DFT results

[GGA-PBEsol] hawleyite (cadmium sulphide), -3% (001) biaxial strain, out-of-plane dimension fixed: strain-induced change in total energy = 20.52 meV/atom, ⟨σ∥⟩ (tension positive) = -4.506 GPa
[PET-OMAD-S (machine-learned potential)] Mg₆LuSc (No. 187): C44 = 21.59 GPa
[HSE06@PBE] AlB₅N₆ (No. 189), +3% strain along the [1-100] axis, no transverse cell relaxation: computed Eg (direct) = 5.128 eV
[PBE0@PBE] SnGe₂SiO₈ (No. 47): computed Eg (direct) = 3.901 eV
[SCAN] ordered AuCl₀.₇₅Br₀.₂₅ (No. 123) (remark: doubtful): DOS within ~0.2 eV of EF = 0.187 states/eV per atom
[MACE-MPA-0 (machine-learned potential)] Ag3Au3Sn2 (P-6m2): polycrystalline shear modulus in the Voigt-Reuss-Hill approximation = 11.81 GPa, E_VRH = 33.67 GPa, C11 = 85.90 GPa, C12 = 67.18 GPa, C13 = 67.76 GPa, C33 = 95.64 GPa
[GGA-PBEsol] chromium(III) oxide (No. 167), (10-10) in-plane biaxial strain of +1%: mean atomic volume = 9.4 Å³ per atom; vs experimental value: unstrained Cr2O3 (R-3c): volume 9.62 Å³/atom (diffraction)
[GGA-PBE] Pb2Zn2SeSTe2 (P3m1): harmonic mean of the directional hole effective masses = 0.526 mₑ
[GGA-PBEsol] Pb₂SnTiO₆ (No. 99), space group Cm before optimization: formation energy from the elements = -1.91 eV per atom
[r²SCAN] NbCd (No. 51), +1% (001) biaxial strain, out-of-plane dimension fixed: DOS within ~0.2 eV of EF = 0.730 states/eV per atom, average band velocity magnitude at EF = 4.045 10⁵ m/s, strain-induced change in total energy = 2.907 meV/atom, ⟨σ∥⟩ (tension positive) = 2.975 GPa
[GGA-PBEsol] LaMg₂ (No. 227), at the lattice parameters of LaAl₂: DOS within ~0.2 eV of EF = 0.647 states/eV per atom
[SevenNet-l3i5 (machine-learned potential)] ordered Hg₀.₅Zn₀.₅S (No. 156): formation energy from the elements = -0.43 eV per atom
[r²SCAN] Sn2GeSi (R3m): formation energy from the elements = 0.20 eV per atom
[r²SCAN] WMo₂ (No. 164) (remark: without LO-TO splitting): maximum zone-center phonon frequency (no LO-TO splitting) = 242 cm⁻¹
[GGA-PBE] 18R-zinc sulphide, +1.5% (0001) biaxial strain, out-of-plane dimension fixed: strain-induced change in total energy = 4.192 meV/atom, ⟨σ∥⟩ (tension positive) = 2.374 GPa
[rev-vdW-DF2] Hf₂Si₃C₄Ge (No. 160): mean atomic volume = 13.7 Å³ per atom
[GGA-PBE] Co₄B₃ (No. 15) (remark: doubtful: it includes the strain energy of another functional's geometry): formation energy from the elements = -0.26 eV per atom
[r²SCAN] Fe₆Co₆PtNi (No. 99), external pressure of 8 GPa: DOS within ~0.4 eV of EF = 0.549 states/eV per atom, spin polarization near EF = -52.73 %, largest atomic spin magnetic moment = 3.063 μ_B
[SCAN] Pd₃Cu₃Sn₂ (No. 25): DOS within ~0.2 eV of EF = 0.332 states/eV per atom
[GGA-PBEsol] InGa2B2P5 (I-4m2), -1% biaxial strain in the (001) plane: lattice constant a = 3.542 Å, cell length c = 27.04 Å, ρ = 4.218 g/cm3, mean nearest-neighbor separation = 2.169 Å, shortest center-to-vertex distance in the P coordination polyhedron = 2.055 Å, longest P–neighbour distance in the first coordination sphere = 2.305 Å
[GGA-PBEsol] B1 rubidium bromide, (110) in-plane biaxial strain of -1.5%: electron effective mass m* = 0.36 mₑ
[GGA-PBE] Pd₅Hg (No. 156): ρ = 12.44 g/cm3, mean nearest-neighbor separation = 2.797 Å, lattice constant a = 2.880 Å, cell length c = 27.25 Å, mean distance d_avg of the 12 nearest atoms from the Pd site = 2.840 Å
[GGA-PBEsol] ordered Ge₁.₅Si₁.₅N₄ (No. 146), (10-10) in-plane biaxial strain of -2.4%: cell length c = 5.620 Å, ρ = 4.855 g/cm3, mean nearest-neighbor separation = 1.751 Å, shortest center-to-vertex distance in the Si coordination polyhedron = 1.716 Å, longest Si–neighbour distance in the first coordination sphere = 1.784 Å, out-of-plane strain normal to (10-10) = 1.771 %
[r²SCAN] Ag2Co2AlGaO6 (Pmm2), spins ferromagnetic: DOS within ~0.4 eV of EF = 0.062 states/eV per atom, spin polarization near EF = -62.92 %, largest atomic spin magnetic moment = 2.465 μ_B
[r²SCAN] Y₃Au₄ (No. 148): mean atomic volume = 22.3 Å³ per atom
[GGA-PBE] yttrium orthoaluminate (No. 155) (remark: without LO-TO splitting): maximum zone-center phonon frequency (no LO-TO splitting) = 678 cm⁻¹
[GGA-PBEsol] FeCo₂Ni₄Au (No. 25), (100) in-plane biaxial strain of +2%: longest Ni–neighbour distance in the first coordination sphere = 2.690 Å, out-of-plane strain normal to (100) = -2.405 %
[AM05] LiAu6Cd (P4/mmm): DOS within ~0.2 eV of EF = 0.297 states/eV per atom
[GGA-PBEsol] NbTa3O8 (C2/m): mean distance d_avg of the 6 nearest atoms from the Ta site = 2.040 Å
[PW91] Ta4NbC5 (I4/mmm), +3.6% shear strain between [001] and [110]: DOS within ~0.2 eV of EF = 0.324 states/eV per atom
[GGA-PBEsol] WRuO₄ (No. 65), (100) in-plane biaxial strain of -2.25%: longest O–neighbour distance in the first coordination sphere = 2.008 Å, out-of-plane strain normal to (100) = 0.833 %
[GGA-PBE] Cu2SnMoSe6 (R3): formation energy from the elements = -0.20 eV per atom